First-principles data

According to r2SCAN+D3(BJ), Ta2Se [P4/nmm] has a volume of 19 Å³ per atom. Experiment gives it a volume of 18.67 Å³/atom (diffraction). According to r2SCAN+D3(BJ), rhombohedral Ba$_{2}$Pt$_{2}$Al [R$\bar{3}$m] has a volume of 32 Å³ per atom.